First-principles data

According to PBE+D3, a sheet of InSbTe3 (uniaxial strain of +2% parallel to the shortest primitive vector) (remark: doubtful) has an electron affinity of 4.62 eV.
At the DFT (PBE) level, the Ag-Cu-Al compound AgCuAl (P3m1, #156) shows an electronic DOS in a window of about ±0.2 eV centered on the Fermi energy of 0.307 states/eV per atom and an average Fermi velocity of 9.152 10⁵ m/s.
According to DFT (PBE), GaAl2PAs2 (Cm, #8) ((001)-plane biaxial strain: -2.25%) has a m_h* (harmonic average over directions) of 0.227 m_0, an elastic strain energy of 9.987 meV atom⁻¹ and an average in-plane stress (tensile positive) of -3.166 GPa.
At the PET-OMat-S (machine-learned potential) level, Pd2Co7Sn3 (P3m1) shows a softest optical mode frequency at q = 0 (negative if unstable) of 34.97 1/cm.
According to DFT (PBEsol), the Fe-Ir-Sn compound FeIr3Sn4 (R3, #146) ((0001)-plane biaxial strain: +1.6%) (remark: not the ground state) has a volume of 17.0 Å^3/atom.
At the WC level, HfWC2 (hafnium tungsten carbide) (P3m1, #156) shows an electronic DOS in a window of about ±0.4 eV centered on the Fermi energy of 0.340 states/eV per atom.
Experimentally, ZnS (P63mc) has a C33 of 138 GPa (single crystal, ultrasonic), a C44 of 28.6 GPa and a Poisson's ratio of 0.31 (single crystal). Experimentally, ZnS (F-43m) has a transverse speed of sound of 2.78 km/s (from the shear modulus and density). Experimentally, ZnS (phase not stated) has a Debye temperature of 315 K (calorimetric, low-temperature limit). Experimentally, ZnS (sphalerite, F-43m) has a longitudinal speed of sound of 5.38 km/s (isotropic polycrystalline average). At the DFT (PBE) level, wurtzite ZnS (P6_3mc, #186) shows a C33 of 133.3 GPa, a C44 of 27.49 GPa, a ν (Hill average) of 0.297, an aggregate compressional wave velocity V_P of 5.292 km/s, a shear sound speed (polycrystalline) of 2.846 km/s and a Debye temperature Θ_D from the average sound velocity of 347.2 K.
At the PET-OMAD-S (machine-learned potential) level, Zn3STe2 (P-3m1, #164) shows a volume of 20.3 Å^3/atom.
Experimentally, SnO2 (P42/mnm) has a band gap of 3.47 eV (298 K). At the DFT (PBEsol) level, SnO2 (tin oxide) (P6_222, #180) shows a calculated lowest direct bandgap of 2.024 eV.
At the PET-OMat-S (machine-learned potential) level, TaTi2IrO8 (tantalum titanium iridium oxide) (Pmmm, #47) shows a volume of 11.2 Å^3/atom.
Measurements on unstrained AlSb (F-43m) find a band gap of 1.6 eV (300 K). At the DFT (PBE) level, wurtzite AlSb (P63mc) (-1% biaxial strain in the (10-10) plane) shows a calculated energy gap of 0.85 eV.
At the rev-vdW-DF2 level, Pb2SnI6 (P3m1) (+4.5% biaxial strain in the (0001) plane) shows an electron effective mass m* of 0.40 m_0.